| Formula | Space group | Functional | Result | experimental value |
|---|---|---|---|---|
| molybdenum fluoride (MoF4) | P42/mnm, no. 136 | r2SCAN+U+rVV10 | computed energy band gap 2.4 eV | - |
| strontium platinum uranium oxide (SrPtUO6) | P-31c, no. 163 | r²SCAN | ⟨V_Bader⟩(Sr) 17.8 Å^3; ⟨V_Bader⟩(Pt) 12.6 Å^3; ⟨V_Bader⟩(U) 14.4 Å^3; ⟨V_Bader⟩(O) 15.3 Å^3 | - |
| cesium gallium zirconium bromide (CsGaZrBr6) | P-31c, no. 163 | r2SCAN+rVV10 | formation energy relative to the convex hull 92 meV/atom; cohesive energy of the solid 3.53 eV/atom; ρ_calc 3.54 g/cc | - |
| magnesium manganese tantalum oxide (MgMnTaO6) | P42nm, no. 102 | r2SCAN+U | atomic volume 11 Å³ per atom | - |
| C6H16N2O10Te2V2 | P-1 | r2SCAN+rVV10 | atomic volume 10 Å³ per atom | volume = 10.21 Å³/atom (100 K, diffraction) |
| GeV3O9 | Cc, no. 9 | HSE06 | computed energy band gap 1.9 eV | - |
| ZnPtTeO6 | P42nm, no. 102 | r2SCAN shifted to the HSE06 gap | long-wavelength index of refraction 2.36; high-frequency dielectric constant 5.58; refractive index n (λ = 589 nm) 2.49; long-wavelength birefringence 0.211; birefringence Δn at 589 nm 0.235; energy at which direct absorption first reaches 1 per micrometre 3.03 eV | - |
| calcium yttrium gold telluride (CaYAuTe3) | Pnma, no. 62 | r2SCAN+rVV10 | atomic volume 29 Å³ per atom | - |
| Ta-Ni-Al compound TaNiAl | Imma, no. 74 | r²SCAN | ⟨V_Bader⟩(Ta) 16.4 Å^3; ⟨V_Bader⟩(Ni) 16.6 Å^3; ⟨V_Bader⟩(Al) 7.8 Å^3 | - |
| C7H4Cl2N4 | P21/c | r2SCAN+rVV10 | average partial charge on carbon by Bader partitioning 0.24 e; average partial charge on hydrogen by Bader partitioning 0.14 e; average partial charge on nitrogen by Bader partitioning -0.46 e; average partial charge on chlorine by Bader partitioning -0.20 e | - |
| Ra6Po5 | C2/m, no. 12 | r2SCAN+rVV10 | atomic volume 53 Å³ per atom | - |
| V-Ni-Ru compound VNiRu2 | P4/mmm, no. 123 | r²SCAN | shear modulus 136 GPa; Young's modulus 352 GPa; ν 0.29; ρ_calc 10.3 g/cc; incompressibility K 282 GPa; elastic anisotropy index Aᵁ 1.3 | - |
| indium gallium aluminum antimonide (InGaAlSb3) | Imm2, no. 44 | r2SCAN+rVV10 | In-site Vzz -2.28 ×10²¹ V/m²; EFG asymmetry parameter η at the In site 0.47; In quadrupolar coupling magnitude 42.5 MHz; highest zero-field quadrupole resonance frequency of the In nuclei 6.96 MHz; Ga-site Vzz 0.50 ×10²¹ V/m²; EFG asymmetry parameter η at the Ga site 0.24 | - |
| Sc-Ru-Sn compound ScRu2Sn | P4/mmm, no. 123 | r²SCAN | resistivity × MFP, worst axis 14.3 ×10⁻¹⁶ Ω m² | - |
| potassium vanadium chloride (K4VCl6) | P4/mnc, no. 128 | r2SCAN+U+rVV10 shifted to the HSE06 gap | long-wavelength index of refraction 1.64; high-frequency dielectric constant 2.68; refractive index n (λ = 589 nm) 1.66; long-wavelength birefringence 0.006; birefringence Δn at 589 nm 0.006; Vd 47 | - |
| K2RhO2F | P-3m1, no. 164 | r2SCAN shifted to the HSE06 gap | energy at which direct absorption first reaches 1 per micrometre 3.69 eV; computed absorption threshold measured from the band-gap energy 0.46 eV; energy at which direct absorption first reaches 10 per micrometre 3.69 eV; direct contribution to the absorption coefficient at 589 nm 0.00 per μm; ideal solar cell efficiency η (thickness L = 0.5 μm, direct absorption) 0.5 % | - |
| HoFe6Ga6 | Immm | r²SCAN | DOS at the Fermi level 0.40 per eV per atom | - |
| barium silver indium germanide (Ba2AgIn3Ge4) | P-4m2, no. 115 | r²SCAN | ωp 4.08 eV; square root of the mean-square Fermi velocity 6.86 ×10⁵ m/s; electrical resistivity times electron MFP 25.8 ×10⁻¹⁶ Ω m²; lowest plasma frequency ωp 1.35 eV; Drude plasma energy (maximum over directions) 4.90 eV; electrical resistivity times electron mean free path (ρ·λ) for transport along the best axis 18.7 ×10⁻¹⁶ Ω m² | - |
| Co6CuGa5 | Immm | r²SCAN | magnetization M 0.0 μB/atom | - |
| silver mercury tin iodide (Ag2HgSnI6) | P1, no. 1 | r2SCAN+rVV10 | formation energy relative to the convex hull 29 meV/atom; cohesive energy of the solid 2.26 eV/atom; ρ_calc 5.86 g/cc; heat of formation with spin-orbit effects included -0.323 eV/atom | - |
| potassium sodium magnesium hydride (KNa2MgH5) | Immm, no. 71 | r2SCAN shifted to the HSE06 gap | RI at 589 nm (along a) 1.74; refractive index for 589 nm light polarised parallel to the b-axis 1.73; index of refraction along c at a wavelength of 589 nm 1.74 | - |
| CuZnP2O7 | P-1, no. 2 | r2SCAN+U | electron occupation of the 2p subshell per oxygen atom 5.1; DOS-weighted average of E − E_VBM over occupied O 2p states -3.20 eV | - |
| Cs2MoO2S2 | C2/c, no. 15 | HSE06 | computed energy band gap 3.1 eV | - |
| Ca-Sn compound CaSn | I4/mmm, no. 139 | r²SCAN | ωp 4.53 eV; square root of the mean-square Fermi velocity 8.27 ×10⁵ m/s; electrical resistivity times electron MFP 20.8 ×10⁻¹⁶ Ω m²; lowest plasma frequency ωp 2.80 eV; Drude plasma energy (maximum over directions) 5.19 eV; electrical resistivity times electron mean free path (ρ·λ) for transport along the best axis 16.0 ×10⁻¹⁶ Ω m² | - |